## NiO, ultrathin sheet, uniaxial strain of -1.6% in the sheet plane, transverse to the shortest primitive vector
DFT (PBE) results
work function: 4.89 eV

## MoSnS2Se2 in P3m1, no. 156
PBE+D3(BJ) results
density of states within about 0.2 eV of the Fermi level: 0.257 states/eV per atom

## cubic ZrSrO3
DFT (PBEsol) results
formation energy: -3.36 eV/atom
experimental value: ZrSrO3 (Pnma): formation enthalpy -1767.3 kJ/mol (298 K)

## Mn3O4 in I41/amd
DFT (PBEsol) results
remark: not the ground state
density of states within about 0.4 eV of the Fermi level: 0.286 states/eV per atom
spin polarisation near the Fermi level: 36.23 %
largest spin moment on one atom: 3.783 μB
experimental value: ordered moment 4.65 μB (for Mn, the largest, on the Mn²⁺ site, at 4.2 K, by neutron diffraction)

## In2GaY2As in Amm2, no. 38, under 1.5 GPa pressure
DFT (PBE) results
lattice constant a: 5.987 Å
lattice constant b: 4.435 Å
lattice constant c: 10.36 Å
density: 6.664 g/cm³
mean distance to the nearest neighbour: 2.949 Å
shortest distance from As to its first shell of neighbours: 2.953 Å

## InGa2P3 in I-4m2, -3.6% uniaxial strain along [100], other dimensions held
r2SCAN meta-GGA results
static dielectric constant: 11.6

## La2WO6 in Ccce
DFT (PBEsol) results
remark: doubtful
hole mass (harmonic mean over directions): 1.909 m_e

## Hg3PO4I in P213, no. 198
SevenNet-0+D3(BJ) (machine-learned potential) results
volume: 17.5 Å³/atom

## Nb3CN2 in C2/m, no. 12, under biaxial strain of -2.25% in the (001) plane
rSCAN results
volume: 10.9 Å³/atom

## Ni3PtCo3Fe in P-4m2, no. 115
EAM (force field) results
volume: 11.3 Å³/atom

## CdCl2-type NiCl2 in R-3m
r2SCAN meta-GGA results
calculated band gap: 2.15 eV
experimental value: band gap 4.7 eV (single crystal, 100 K, photoconductivity)

## LiTlOS in P4/nmm, no. 129, lattice parameters set to LaLiOS values
DFT-LDA results
remark: doubtful
density of states within about 0.2 eV of the Fermi level: 0.134 states/eV per atom